Computed values

## spinel CdAl2O4 [Fd-3m], under uniaxial strain of -1.6% in the [001] direction
LDA (VWN) results
calculated band gap: 2.7 eV

## orthorhombic W3VS8 [Pmm2], under uniaxial strain of +0.8% in the [100] direction
LDA results
calculated band gap: 0.0 eV

## tetragonal In2AlPAs2 [I-4m2], keeping the In2GaPAs2 lattice
PBE results
calculated band gap: 0.4 eV

## rhombohedral Ag [R-3m], under 4 GPa
r²SCAN results
calculated band gap: 0.0 eV
experiment: Ag (Fm-3m) at ambient pressure: band gap 0 eV (a metal, no gap)

## tetragonal PbMnSe2 [I41/amd], keeping the CaMnSe2 lattice
PBEsol results
remark: doubtful: so small a gap may close between the k-points
calculated band gap: 0.1 eV

## orthorhombic ZrP2S6 [Fdd2]
LAK results
calculated band gap: 2.6 eV

## HgFeAl4Se8 [F-43m]
r²SCAN results
calculated band gap: 0.0 eV

## Li3SbTe4 [Pm-3m]
WC results
calculated band gap: 0.0 eV

## hexagonal TlIn2 [P6/mmm], keeping the TlBi2 lattice
PBE results
calculated band gap: 0.0 eV

## tetragonal SrTiO3 [I4/mcm]
PBEsol0 results
calculated band gap: 4.1 eV
experiment: band gap 3.25 eV (perovskite, single crystal, 8 K, time-gated photoluminescence)

## trigonal ordered In0.75Ga0.25Te0.5Se0.5 [P3m1], under biaxial strain of +1.5% in the (0001) plane
HSE06 results
remark: doubtful: the step to a band edge, which was taken from another method's bands, may not hold here
calculated band gap: 0.5 eV

## orthorhombic Hf2CTa [Imm2]
LDA results
calculated band gap: 0.0 eV

## trigonal Se [P3121], under biaxial strain of +0.75% in the (0001) plane
HSE06 results
calculated band gap: 1.2 eV
experiment: unstrained Se (hexagonal selenium, P3121): band gap 1.8 eV (quoted experimental value)

## orthorhombic Ba3Ti2SnO9 [Pmm2]
vdW-DF2 results
calculated band gap: 1.1 eV

## Bi2SeTe2, nanosheet, +1% in-plane uniaxial strain perpendicular to the shortest lattice vector
HSE06@PBE results
calculated band gap: 1.5 eV

## trigonal ordered Si0.5Sn0.5 [P3m1]
MS2 results
calculated band gap: 0.6 eV

## tetragonal KLaSn2O6 [P4/mmm]
HSEsol results
calculated band gap: 3.1 eV

## hexagonal Ge2Sb2Te5 [P-3m1]
HSE06@PBE results
calculated band gap: 0.5 eV
experiment: optical gap 0.5 eV (hexagonal)

## rhombohedral ordered In1.5Al0.5O3 [R3], under biaxial strain of +2.4% in the (10-10) plane
PBE0@PBE results
calculated band gap: 3.5 eV

## w-BN, under uniaxial strain of +1% in the [0001] direction
non-SCC DFTB (tight binding) results
calculated band gap: 8.4 eV
experiment: unstrained BN (hexagonal, P63/mmc): band gap 6.4 eV (approximate)

## triclinic ordered Si2.25Ge0.75N4 [P1], under biaxial strain of -1% in the (100) plane
HSE06@PBE results
calculated band gap: 5.5 eV

## monoclinic ordered SnS0.4Se0.6 [C2/m], keeping the Ge5S2Se3 lattice
PBEsol results
calculated band gap: 0.0 eV

## cubic perovskite CsMgF3
GW (G0W0@PBE) results
calculated band gap: 10.5 eV

## orthorhombic Ca2SrTi3O9 [Amm2], under uniaxial strain of -3% in the [100] direction
GLLB-SC results
calculated band gap: 4.4 eV

## SrCaTi2O6 [I-42m], -3.6% biaxial strain in the (001) plane, other dimensions held
HSE06 results
calculated band gap: 3.9 eV

## hexagonal WS2 [P63/mmc], under uniaxial strain of +3% in the [1-100] direction
HSE06 results
calculated band gap: 1.4 eV
experiment: unstrained WS2 (P63/mmc): band gap 1.4 eV (indirect, bulk)

## WMoS2Se2 [P-6m2], +1% uniaxial strain along [1-100]
GW (G0W0@PBE) results
calculated band gap: 1.0 eV
experiment: WMoS2Se2 (alloy, P63/mmc): optical gap 1.74 eV (nanostructure, UV-Vis absorbance)

## monoclinic In5GaSb6 [C2/m]
rSCAN results
calculated band gap: 0.0 eV

## HfGeO4 [P-421m]
PBEsol results
calculated band gap: 2.2 eV

## Pb2BiTaO6 [Amm2], -2.25% biaxial strain in the (001) plane
PBEsol results
calculated band gap: 1.4 eV

## tetragonal Ge2CO2 [I-4m2], under biaxial strain of -1.6% in the (001) plane
HSE06@PBE results
calculated band gap: 2.8 eV

## orthorhombic CrZn2Te3 [Imm2]
WC results
calculated band gap: 0.0 eV